DFT results

| compound | space group | case | method | remark | result | measured |
|---|---|---|---|---|---|---|
| InGaTe₂ | I222 | under 0.5 GPa pressure | PBEsol | - | volume 28 Å^3/atom | - |
| cubic double perovskite Ba₂BiTaO₆ | - | - | HSE06 | - | formation energy -2.6 eV atom⁻¹ | - |
| Nb₆Fe₇ | R-3m | - | PBEsol | - | lattice constant a 4.803 Å; unit cell dimension c 26.33 Å; ρ 8.982 g cm⁻³; mean NN distance 2.530 Å; min. Nb–1NN distance 2.600 Å; distance from Nb to its farthest first-shell neighbor 3.069 Å | - |
| cubic perovskite SrFeO₃ | - | biaxial ε∥ = -1%, (001) plane | PBEsol | - | calculated band gap 0.0 eV | SrFeO3 (Pm-3m): band gap = 0.0 eV (film, ellipsometry) |
| Nb₂VC | P6₃/mmc | - | PBEsol | - | formation energy -0.2 eV atom⁻¹ | - |
| Ru₂As₃P | Pm | biaxial ε∥ = -1.2%, (001) plane | HSE06 | - | lattice constant a 5.262 Å; lattice constant b 2.902 Å; unit cell dimension c 6.129 Å; ρ 8.125 g cm⁻³; mean NN distance 2.370 Å; min. As–1NN distance 2.378 Å | - |
| Rb2InBiCl6 | Fm-3m | - | HSE06 | - | ρ 3.207 g cm⁻³; mean NN distance 2.993 Å; lattice constant a 11.36 Å; average nearest-neighbor distance at the 2-coordinate Cl site 2.839 Å | - |
| Ti2Br5F | Amm2 | - | rVV10 | - | near-Fermi-level density of states (DOS, window half-width ≈ 0.2 eV) 0.699 states/eV per atom; modulus of rigidity (Hill average) 8.81 GPa; isotropic Young's modulus in the Voigt–Reuss–Hill (VRH) scheme 22.43 GPa; isotropic Poisson ratio (VRH) 0.273 | - |
| MgHg₂STe₂ | P3m1 | - | PET-MAD-S 1.6 (machine-learned potential) | - | compression modulus 44 GPa | - |
| AgGaSO | P1 | P1 configuration, 60% heteroatomic pairs | PBEsol | doubtful: a label or description may not fit the structure that was computed | volume 17 Å^3/atom | - |
| TaNb₅C₆ | R32 | biaxial ε∥ = -0.5%, (0001) plane | r2SCAN | - | lattice constant a 6.375 Å; unit cell dimension c 13.34 Å; ρ 7.613 g cm⁻³; mean NN distance 2.122 Å; min. C–1NN distance 2.116 Å; distance from C to its farthest first-shell neighbor 2.231 Å | - |
| C4H10O | P1 | - | HSE06+D3(BJ) | - | calculated minimum direct energy gap 7.512 eV | - |
| Hg2Ge2PAs3 | Pc | - | r2SCAN | - | energy relative to the C2 ordering with 50% unlike pairs 1.317 meV/atom | - |
| In₃NAs₂ | P3m1 | under 3 GPa pressure | SCAN+rVV10 | - | near-Fermi-level density of states (DOS, window half-width ≈ 0.4 eV) 0.105 states/eV per atom | - |
| CdPtSn | F-43m | - | HSE06 | - | formation energy -0.5 eV atom⁻¹ | - |
| Re4Fe2PtNi3 | P4mm | - | LDA | - | net spin moment 0.4 μB/atom | - |
| La₂FeO₄ | Fmmm | - | HSE06 | - | calculated band gap 0.0 eV | - |
| BaSiS3 | C2/m | - | PBEsol+D3(BJ) | doubtful: it includes the strain energy of another functional's geometry | formation energy -1.5 eV atom⁻¹ | - |
| MgBeCd4Se6 | P3m1 | - | GLLB-SC | - | hole conductivity effective mass (directional harmonic mean) 0.374 m0 | - |
| La₂CuO₄ | Cmce | biaxial ε∥ = +3%, (001) plane | optB88-vdW | - | near-Fermi-level density of states (DOS, window half-width ≈ 0.4 eV) 0.149 states/eV per atom | - |
| C₂H₆Zn | P2₁/c | - | r²SCAN+D3(BJ) | without LO-TO splitting | highest-frequency Γ mode without LO–TO splitting 3108 cm^-1 | - |
| Fe₃CoMn₂ | C2/m | biaxial ε∥ = +1.6%, (001) plane | PBEsol+DMFT | - | calculated band gap 0.0 eV | - |
| AlIn₃Ge₄O₁₄ | R-3m | - | HSE06 | - | lattice constant a 6.806 Å; unit cell dimension c 16.64 Å; ρ 6.611 g cm⁻³; mean NN distance 1.908 Å | - |
| TaNbCo₆ | Pmm2 | - | r2SCAN | - | compression modulus 207 GPa | - |
| inverse Heusler Mn₂CoSi | - | - | optB88-vdW | - | net spin moment 0.7 μB/atom | - |
| HgTa2O6 | P42/mnm | - | TM | - | formation energy -2.3 eV atom⁻¹ | - |
| Ta₄ReTe₁₀ | Cm | biaxial ε∥ = -1%, (001) plane | r²SCAN+rVV10 | - | volume 27 Å^3/atom | - |
| Mg₄Pb₄Te₃SSe₄ | P1 | - | GLLB-SC | - | average electron effective mass 0.31 m0 | - |
| double perovskite Sr₂NiReO₆ | - | - | PET-OMat-S (machine-learned potential) | - | volume 13 Å^3/atom | volume = 12.17 Å³/atom (diffraction) |
| Ba2UMnS6 | Fm-3m | +1.5% uniaxial strain along [110] | r²SCAN+SOC | - | net spin moment 0.5 μB/atom | - |
| Sr₂In₆Ge | P-3m1 | - | MS-PBEl | - | volume 28 Å^3/atom | - |
| LiICl₂ | P6₃/mmc | under 0.5 GPa pressure | HSE06 | - | volume strain εV -2.668 % | - |